Computed values

monoclinic HfSeTe (P2/m, #10), +2.4% uniaxial strain along [100], other dimensions held / PBE+D3(BJ) / E$_{strained}$ − E$_{unstrained}$ 1.891 meV per atom / applied uniaxial stress (σ > 0 for tension) 0.935 GPa
tetragonal Ag$_{5}$Cl$_{4}$Br (I4/mmm, #139) / PET-OMat-S (machine-learned potential) / Hill shear modulus 7.98 GPa / Hill Young's modulus E$_{H}$ 22.48 GPa / single-crystal elastic constant C11 50.18 GPa / single-crystal elastic constant C12 34.43 GPa / single-crystal elastic constant C13 36.25 GPa / single-crystal elastic constant C33 55.22 GPa
cubic SnAg$_{2}$Cl$_{6}$ (Fm-3m, #225), on the lattice of K2SnCl6 / HSE06@PBE / calculated bandgap energy 3.11 eV
trigonal W$_{3}$TaS$_{4}$Se$_{4}$ (P3m1, #156), -0.5% uniaxial strain along [1-100] / PBE+D3(BJ) / cell parameter a 3.242 Å / cell length c 24.82 Å / density 8.625 g/cm³ / mean nearest-neighbour distance 2.472 Å / minimum distance from Ta to its nearest neighbors 2.451 Å / maximum distance from Ta to its first-shell neighbors 2.456 Å
monoclinic Ga$_{2}$Sc$_{3}$N$_{5}$ (C2/m, #12) / DFT (PBE) / density 5.246 g/cm³ / mean nearest-neighbour distance 2.174 Å / cell parameter a 10.41 Å / cell parameter along the b axis 3.142 Å / cell length c 7.630 Å / conventional-cell β 119.1 deg
tetragonal yttrium oxyselenide (Y$_{2}$O$_{2}$Se) (I4/mmm, #139) / DFT (PBEsol) / density 5.589 g/cm³ / mean nearest-neighbour distance 2.414 Å / cell parameter a 3.789 Å / cell length c 11.95 Å / mean Y-site bond distance (CN = 4) 2.201 Å
tetragonal Al$_{4}$AsSb$_{3}$ (I-42m, #121), -2.4% biaxial strain in the (001) plane / DFT (PBEsol) / cell parameter a 5.902 Å / cell length c 12.36 Å / density 4.227 g/cm³ / mean nearest-neighbour distance 2.534 Å / minimum distance from Al to its nearest neighbors 2.469 Å / maximum distance from Al to its first-shell neighbors 2.656 Å
Cu6B2C3O3 (Pmm2) / DFT (PBE) / atomic volume 10.7 Å³ per atom
rhombohedral Zr$_{3}$Si$_{3}$N$_{8}$ (R3, #146) / TPSS (remark: doubtful: it includes the strain energy of another functional's geometry) / ΔE$_{f}$ -1.14 eV atom⁻¹
monoclinic TiHfGe$_{2}$Si$_{2}$ (C2, #5) / DFT (PBEsol) / minimum distance from Si to its nearest neighbors 2.608 Å / maximum distance from Si to its first-shell neighbors 3.321 Å
monoclinic Sn$_{2}$GeSiO$_{8}$ (Pm, #6) / MACE-MPA-0 (machine-learned potential) / ΔE$_{f}$ -1.96 eV atom⁻¹
AlGa3O6 (Cm) / DFT (PBEsol) / incompressibility 175 GPa
orthorhombic HgZnMgTe$_{3}$ (C222$_{1}$, #20) / DFT-LDA / calculated bandgap energy 0.75 eV
Zn4Ga7Al (Amm2) / PET-OMat-S (machine-learned potential) / atomic volume 18.9 Å³ per atom
rhombohedral Ti$_{2}$AlCuO$_{6}$ (R3, #146) / WC / calculated bandgap energy 1.11 eV
3C-SiC (F-43m) / PBE+D3 / atomic volume 10.5 Å³ per atom [experiment: volume 10.35 Å³/atom (diffraction)]